Computed values

crystal; space group; system; method; result; measured
Ba2Ir5B4; Fmmm; -; PBEsol with the coupling to phonons; γ 16.24 mJ/(mol K²); -
ZnBe3Te4; I-42m; temperature: 300; DFT (r2SCAN); "max. principal κL (300 K, BTE, r2SCAN) 22.32 W/mK; directionally averaged lattice thermal conductivity κl at 300 K for a monoisotopic composition (Peierls–Boltzmann equation, r2SCAN) 24.21 W/mK; four-phonon contribution to the total scattering rate of heat-carrying phonons at 300 K (BTE, r2SCAN) 7.0 %; phonon mean free path at which the normalized cumulative κL reaches 0.5 (BTE with r2SCAN, T = 300 K) 151.7 nm; κ_lat along the a axis at 300 K from the phonon Boltzmann equation in r2SCAN 22.32 W/mK; κph(300 K) parallel to b from the Peierls–Boltzmann equation at the r²SCAN level 22.32 W/mK"; -
La2ReO5; I4/m; -; evGW0; calculated band gap Eg 2.62 eV; -
CsV3O6(SeO3)2; P63, hexagonal; -; r2SCAN+U, of the electrons alone, at long wavelengths; "refractive index n 2.054; birefringence Δn 0.299"; -
CuZn2GaS4 (copper zinc gallium sulfide); I-42m, tetragonal; -; Boltzmann equation in r2SCAN+rVV10; "proportion of κL due to wave-like phonon tunnelling at 300 K (Boltzmann equation, r2SCAN) 1.05 %; lattice thermal conductivity anisotropy ratio κ_max/κ_min at 300 K (BTE, r2SCAN) 1.06; minimum principal component of κph(300 K) from the BTE at the r²SCAN level 17.24 W/mK; ⟨Γ/ω⟩ (phonon BTE, r2SCAN, 300 K) 1.91 %; directionally averaged lattice thermal conductivity κL at 300 K from the r2SCAN phonon BTE 17.59 W/mK"; -
AgCu2TaTe4; I-42m; no spin; r2SCAN+rVV10; "volumetric mass density 6.85 g cm⁻³; E_coh per atom 3.80 eV atom⁻¹"; -
CaBe2Se3 (calcium beryllium selenide); Cc, monoclinic; -; hybrid DFT (HSE06); "calculated Eg^dir 3.48 eV; calculated Eg (with SOC) 3.15 eV; volumetric mass density 3.96 g cm⁻³; energy above the lowest-energy combination of other phases 199 meV/atom"; -
VS4I; P-1, triclinic; -; r2SCAN+rVV10; "volumetric mass density 3.39 g cm⁻³; energy above the lowest-energy combination of other phases 20 meV/atom; E_coh per atom 3.65 eV atom⁻¹; density of states at the Fermi energy 0.31 per eV per atom"; -
AuGe4; Ccce; -; DFT (r2SCAN); mean atomic volume 19.0 Å³/atom; -
Zr2Mo2C3 (zirconium molybdenum carbide); C2/m, monoclinic; -; DFT (r2SCAN); "modulus of rigidity 115 GPa; modulus of elasticity in tension 294 GPa"; -
Pd3Bi2Te2 (palladium bismuth telluride); C2/m, monoclinic; -; r2SCAN+rVV10; "current spin polarisation (positive for majority spin) 0.00 %; rms electron velocity at the Fermi level 6.10 10⁵ m/s; smallest principal value of the plasma frequency tensor 3.27 eV; resistivity × mean free path (ρλ) 27.3 10⁻¹⁶ Ω m²; resistivity × electron MFP, best axis 25.4 10⁻¹⁶ Ω m²; resistivity scaling figure of merit ρ0 × λ (worst axis) 28.7 10⁻¹⁶ Ω m²"; -
InGa3Se4; P63mc; -; hybrid DFT (HSE06); calculated band gap Eg 1.55 eV; -
SrRh6B4 (strontium rhodium boride); P6/mmm, hexagonal; -; r2SCAN, quasi-harmonic to first order; "average linear CTE at 300 K (r2SCAN) 7.8 ppm/°C; mean linear CTE (300–1000 K, r2SCAN) 9.0 ppm/°C; average Grüneisen parameter at 300 K (r2SCAN) 1.75; isochoric temperature derivative of pressure at 300 K from r2SCAN 4.36 MPa/K"; -
In2BiSb (indium bismuth antimonide); I-42d, tetragonal; (102) slab; r2SCAN+rVV10; surface energy γ 0.49 J/m2; -
La3BiTe2 (lanthanum bismuth telluride); Cmmm, orthorhombic; -; r2SCAN+rVV10; "volumetric mass density 7.05 g cm⁻³; energy above the lowest-energy combination of other phases 0 meV/atom; E_coh per atom 5.05 eV atom⁻¹; density of states at the Fermi energy 0.52 per eV per atom"; -
K2MnO4 (potassium manganese oxide); Pnma, orthorhombic; -; r2SCAN+U; mean atomic volume 16.3 Å³/atom; volume = 16.65 Å³/atom (diffraction)
Mn-Os compound MnOs; Pm-3m, cubic; -; DFT (r2SCAN); E_f -0.05 eV atom⁻¹; -
tetragonal WO3; P4/nmm, tetragonal; -; r2SCANh; "calculated Eg^dir 1.64 eV; volumetric mass density 6.96 g cm⁻³; energy above the lowest-energy combination of other phases 11 meV/atom"; "WO3 (P21/c): smallest direct gap = 3.5 eV (direct optical gap, photoelectrochemical); WO3 (γ, monoclinic, distorted ReO3 type, P21/c): density = 7.21 g/cm³ (295 K)"
Ruddlesden-Popper Ba2ZrO4; I4/mmm; (001) surface; DFT (r2SCAN); IP 3.91 eV; -
kesterite-type Cu2MgSnSe4; -; -; hybrid DFT (HSE06); "calculated Eg^dir 1.10 eV; volumetric mass density 5.01 g cm⁻³; energy above the lowest-energy combination of other phases -2 meV/atom"; Cu2MgSnSe4 (tetragonal, I-42m): density = 5.188 g/cm³ (directly measured density)
TaV4Sb4 (tantalum vanadium antimonide); I4/m, tetragonal; -; r2SCAN+rVV10; mean atomic volume 19.5 Å³/atom; -
Sc4Ga2O; I4/mmm; -; DFT (PBEsol); magnetization M 0.00 Bohr magnetons per atom; -
La4N3H; R-3m; -; DFT (r2SCAN); "modulus of rigidity 41 GPa; modulus of elasticity in tension 107 GPa"; -
Gd4TiO4Se4; C2/m, monoclinic; -; DFT (r2SCAN); E_f -2.89 eV atom⁻¹; -